Simulation summary

Q: What does r²SCAN give for Sc3Ir2Sn [P4/mmm]?
A: The V/N is 19 Å³/atom.

Q: What does r2SCAN0 give for Sr2PbSe3 [P-3m1, no. 164]?
A: The theoretical energy band gap is 3.4 eV.

Task: estimate the rVV10 result for AgBS2 [C2/c, no. 15] (-1% biaxial strain in the (001) plane).
Answer: V/N 20 Å³/atom

Q: What does optB88-vdW give for Ag2Zn [I4/mmm, no. 139] (+1.2% biaxial strain in the (100) plane) (remark: doubtful: the differences between the cells may be largely numerical noise or rounding)?
A: The lowest optical phonon frequency at Γ (imaginary shown as negative) is 77.88 cm⁻¹.

Q: What does LDA give for Li2ZnBr4 [P-42m]?
A: The V/N is 25 Å³/atom.
When Li2ZnBr4 (Pnma) is measured, the volume is 24.79 Å³/atom (diffraction).

Task: estimate the r²SCAN result for Al2ScSn [P4/mmm].
Answer: V/N 19 Å³/atom

Q: What does PBEsol give for ordered BaS0.25Se0.75 [Cmmm, no. 65] (+2.4% biaxial strain in the (100) plane) (remark: without LO-TO splitting)?
A: The maximum zone-center phonon frequency (no LO-TO splitting) is 170 cm⁻¹.

Task: estimate the PBEsol result for Y2Ni2Si [Immm, no. 71].
Answer: B_0 110 GPa

Q: What does r²SCAN give for B2CTe [I-42d, no. 122]?
A: The mass density is 5.804 g/cm3, the ⟨d_NN⟩ is 1.855 Å, the cell parameter a is 4.586 Å, the c-axis length is 8.773 Å and the ⟨d⟩ from the Te site to its 4 NNs is 2.295 Å.

Q: What does GW (G0W0@HSE06) give for cubic aluminium nitride [F-43m, no. 216] (-2% uniaxial strain along [110])?
A: The theoretical E_g^dir is 6.449 eV.
Experiment gives AlN (F-43m) a smallest direct gap of 5.93 eV (film, spectroscopic ellipsometry).

Task: estimate the PBEsol result for LaScNi2Al2 [P-3m1].
Answer: V/N 18 Å³/atom

Task: estimate the HSE06 result for cubic Laves phase TiCo2 (remark: without LO-TO splitting).
Answer: maximum zone-center phonon frequency (no LO-TO splitting) 388 cm⁻¹

Task: estimate the optB86b-vdW result for Ca2RuZnO6 [I4/m, no. 87] (on the lattice of Sr2RuZnO6).
Answer: magnetic moment per atom 0.2 Bohr magnetons per atom

Q: What does MACE-MPA-0 (machine-learned potential) give for La3O2S [P-3m1, no. 164]?
A: The C44 is 63.47 GPa, the Poisson's ratio (Hill) is 0.299, the longitudinal wave velocity of the polycrystalline aggregate is 4.857 km/s, the v_t (polycrystal) is 2.600 km/s and the elastic-constant Debye temperature T_D is 322.3 K.

Q: What does HSE06 give for TiMo5 [P-3m1, no. 164]?
A: The V/N is 15 Å³/atom.

Task: estimate the PBEsol result for MgGa2SeS2Te [P1].
Answer: average high-frequency dielectric constant 6.791 and n_∞ (orientational average) 2.606

Task: estimate the PBEsol result for ordered Zr0.5Ti1.5Ta [P4/mmm, no. 123].
Answer: B_0 127 GPa

Task: estimate the GLLB-SC result for Li2CdSnBr6 [R3, no. 146] (+1.5% biaxial strain in the (10-10) plane).
Answer: theoretical E_g^dir 3.892 eV

Q: What does r²SCAN give for CoMn3B2 [Fmm2]?
A: The V/N is 9 Å³/atom.

Task: estimate the PET-OMat-S (machine-learned potential) result for Y2Se3 (diyttrium triselenide) [C2/m, no. 12] (-3% biaxial strain in the (001) plane).
Answer: V/N 28 Å³/atom

Task: estimate the rVV10 result for HOF [P212121, no. 19] (at 2 GPa).
Answer: lowest optical phonon frequency at Γ (imaginary shown as negative) 92.36 cm⁻¹

Q: What does PBEsol give for In2GaBSb4 [Pmm2]?
A: The v_t (polycrystal) is 2.141 km/s and the elastic-constant Debye temperature T_D is 233.0 K.

Task: estimate the Stillinger-Weber (force field) result for Cd5ZnTeS3Se2 [Cm, no. 8].
Answer: polycrystalline shear modulus in the Voigt-Reuss-Hill approximation 32.38 GPa, VRH-averaged elastic modulus E 82.08 GPa, maximum zone-centre vibrational frequency of the computational cell 403.2 cm⁻¹, excess enthalpy over a mechanical mixture of Cm Cd5ZnS4Se2 and Cm Cd5ZnTe4Se2 27.17 meV/atom, Poisson's ratio (Hill) 0.268 and longitudinal wave velocity of the polycrystalline aggregate 4.377 km/s

Q: What does HSE06+BSE give for CaHfF6 [Fm-3m, no. 225]?
A: The E_B of the lowest-lying direct exciton is 3.522 eV, the energy of the first bright exciton is 6.792 eV and the 589 nm refractive index with excitonic contributions included is 1.466.